Simulation summary

We ran HSEsol on GaIn3AsSb3 (space group Pm, no. 6) and found that its computed band gap is 0.00 eV.
We ran TM on NbTa2Sb (space group Ama2, no. 40) and found that its computed band gap is 0.00 eV.
We ran r2SCAN0 on RuLiBr4 (space group I-4, no. 82) (remark: doubtful: a missing or small moment may come from starting with too little spin, or none) and found that its computed band gap is 2.68 eV.
We ran r²SCAN on bismuth(III) phosphate (space group Cmcm, no. 63) and found that its computed band gap is 4.37 eV. Measurements on BiPO4 (phase not stated) find a band gap of 3.7 eV.
When β-tellurium trioxide is calculated with AM05+SOC, the computed band gap is 1.32 eV. Measurements on it find a band gap of 3.25 eV (VF3-type rhombohedral (phase I, beta-TeO3), powder).
When ZnHg2PbTe2S2 (space group Pmm2, no. 25) is calculated with HSE06, the computed band gap is 0.65 eV.
When GaInSbP (space group P4/nmm, no. 129) (cell parameters taken from InGaSbAs) is calculated with r2SCAN+SOC, the computed band gap is 0.00 eV.
When BaB2SiSe6 (space group P1, no. 1) is calculated with HLE17, the computed band gap is 2.95 eV.
We ran HSE06 on beta-zirconium molybdate (uniaxial strain ε = -1% along [100]) and found that its computed band gap is 4.36 eV.
We ran B1WC on ZrTiPt2Si2 (space group P-4m2) and found that its computed band gap is 1.90 eV.
We ran HSE06 on GaY4N5 (space group Immm, no. 71) and found that its computed band gap is 1.63 eV.
We ran HSE06 on PdZrSi (space group P-6m2, no. 187) and found that its computed band gap is 0.00 eV.
When CoMnLa2Si6 (space group Amm2, no. 38) is calculated with MGGAC, the computed band gap is 0.00 eV.
We ran r²SCAN on CaMg2AsP (space group P-3m1) (2 + 2 superlattice) and found that its computed band gap is 1.70 eV.
When KCdTlCl6 (space group P312) is calculated with evGW@r2SCAN, the computed band gap is 5.68 eV.
When Zn2Cu3Ta (space group P4/mmm, no. 123) is calculated with r²SCAN, the computed band gap is 0.00 eV.
When GaZnZr (space group F-43m, no. 216) (cell parameters taken from ZrCuGa) is calculated with LDA, the computed band gap is 0.00 eV.
When GaZn2NaO4 (space group I-42m, no. 121) (biaxially strained by +1% in the (110) plane) is calculated with LDA, the computed band gap is 1.70 eV.
When TiLiNaF6 (space group P312, no. 149) is calculated with DSH, the computed band gap is 11.01 eV.
When Fr2RbBiH3F3 (space group Fmm2) is calculated with HSE06, the computed band gap is 2.91 eV.
When AlInAsP (space group Pmmn, no. 59) is calculated with WC, the computed band gap is 0.00 eV.
We ran r2SCAN+rVV10 on Cu3Au-type Ir3Ta and found that its computed band gap is 0.00 eV.
We ran HISS+SOC on Rb2TlI3 (space group Immm) (+1.5% biaxial strain in the (001) plane) and found that its computed band gap is 3.80 eV.
When Rb2SeCl4IBr (space group I4mm, no. 107) (sheared by +1.5% between the [100] and [001] axes) is calculated with r2SCAN+D3(BJ)-ATM, the computed band gap is 1.95 eV.